Computed values

Nb2O2(Se2O5)(SeO3)2 (space group Pc); r²SCAN; volume 14.6 Å³/atom
CaOsSi2 (space group P21/m); r²SCAN; volume 18.2 Å³/atom
Rb2ZnBr4 (space group Pnma); r²SCAN; volume 35.8 Å³/atom [experiment: Rb2ZnBr4 (Pna21): volume 35.64 Å³/atom (diffraction)]
DyAlGe (space group Cmcm); r²SCAN; volume 20.1 Å³/atom
P7Rh12Sc2 (space group P-6); r²SCAN; volume 14.1 Å³/atom
BaCdF4 (space group I41/amd); r2SCAN+rVV10; volume 15.9 Å³/atom
Sc5S7 (space group C2/m); r2SCAN+rVV10; volume 19.1 Å³/atom
AgCdSb (space group F-43m); r2SCAN+rVV10; volume 23.7 Å³/atom
Cu2Se4SiSr (space group I222); r²SCAN; volume 23.6 Å³/atom
Cr3O8Zn3 (space group R-3m); r2SCAN+U; volume 10.4 Å³/atom
ordered Hf0.5Zr0.5O2 (space group P21/c); PBE0; volume 12.7 Å³/atom
Ga3GePd4 (space group R3); revTPSS; volume 14.6 Å³/atom
Si2Y3 (space group P4/mbm); r2SCAN+rVV10; volume 23.7 Å³/atom
BaTa7O9 (space group P4/mmm); r²SCAN; volume 12.8 Å³/atom
ordered Sr0.75Ca0.25O (space group Pm-3m); r2SCANh; volume 16.3 Å³/atom
Co3NiSi8 (space group Pm-3m); r²SCAN; volume 12.6 Å³/atom